Computed values

According to r2SCAN, Ni2PtCu4Al3 [P3m1] (at 4 GPa) has a mean atomic volume of 13.5 Å^3/atom. At the PBEsol level, Na3BrI2 [Imm2] (lattice fixed to that of Ag3BrI2) shows an average nearest-neighbor distance of 2.681 Å and an average of the 4 shortest interatomic distances from the Na site of 2.752 Å. According to LDA, LiH3O2 [C2/m] (+1.5% (001) biaxial strain, out-of-plane dimension fixed) has an electron band mass of 0.53 m_e. At the WC level, PuGa [I4/mmm] shows an average DOS within approximately ±0.4 eV of the Fermi level of 2.340 states/eV per atom, a spin polarization around the Fermi energy of 76.32 % and a maximum atom-resolved spin moment of 4.962 μB. According to PBEsol, cubic CaSiO3 perovskite [Pm-3m] (-2.25% biaxial strain in the (001) plane, other dimensions held) has an electron band mass of 0.42 m_e. According to vdW-DF2, CrPt5 [P4/mmm] (-0.5% isotropic strain within the (001) plane) (remark: doubtful) has an E_strain of 0.610 meV per atom and a half-trace of the in-plane stress tensor (compression negative) of -1.344 GPa. According to SevenNet-0 (machine-learned potential), TaNb5Mo6 [Immm] has a ΔHf of -0.24 eV/atom. At the SCAN+rVV10 level, InCdGaF6 [P312] (remark: doubtful: it includes the strain energy of another functional's geometry) shows a ΔHf of -2.47 eV/atom. At the vdW-DF-cx level, Ti3NbRu3Co [Amm2] (remark: doubtful: it includes the strain energy of another functional's geometry) shows a ΔHf of -0.55 eV/atom. According to SevenNet-l3i5 (machine-learned potential), PdAuGa2 [P4/mmm] (remark: doubtful: it relaxed to a cell whose proportions differ from the given one's by over 8%) has a single-crystal elastic constant C11 of 115.0 GPa, a single-crystal elastic constant C12 of 106.5 GPa, a single-crystal elastic constant C13 of 110.8 GPa, a single-crystal elastic constant C33 of 155.8 GPa and a single-crystal elastic constant C44 of -1.55 GPa. At the r2SCAN level, Sc3InAlN5 [R3m] (at 6 GPa) shows a unit-cell parameter a of 3.135 Å, a unit-cell edge length c of 38.02 Å, a mass per unit volume of 5.337 g/cm3, an average nearest-neighbor distance of 2.191 Å, a distance from scandium to the closest atom in its first coordination shell of 2.204 Å and a longest center-to-vertex distance in the Sc coordination polyhedron of 2.229 Å. According to PBE0, GdNbO4 [I41/a] has a calculated band gap of 6.27 eV. In the lab, GdNbO4 (C2/c) shows an optical gap of 4.93 eV (from a fit that allows for excitons, at an unstated temperature, by diffuse reflectance, on a powder). At the PBEsol level, MnN [I4/mmm] (+2% isotropic strain within the (001) plane) shows a mean atomic volume of 8.8 Å^3/atom. At the r2SCAN+rVV10 level, PbSi6C3 [R3m] shows a mean atomic volume of 14.9 Å^3/atom. According to r2SCAN, AlB2-type TaB2 [P6/mmm] (+3% isotropic strain within the (10-10) plane) has a unit-cell edge length c of 3.407 Å, a mass per unit volume of 11.76 g/cm3, an average nearest-neighbor distance of 1.985 Å, a distance from tantalum to the closest atom in its first coordination shell of 2.448 Å, a longest center-to-vertex distance in the Ta coordination polyhedron of 2.492 Å and an out-of-plane strain ε⊥ for the (10-10) orientation of -1.654 %. When unstrained TaB2 (AlB2 type, P6/mmm) is measured, a = 3.098, c = 3.227 Å. When unstrained TaB2 (P6/mmm) is measured, the density is 12.38 g/cm³. According to r2SCAN, RbCdSbCl6 [P312] (-1.2% biaxial strain in the (0001) plane) has a mean atomic volume of 32.8 Å^3/atom.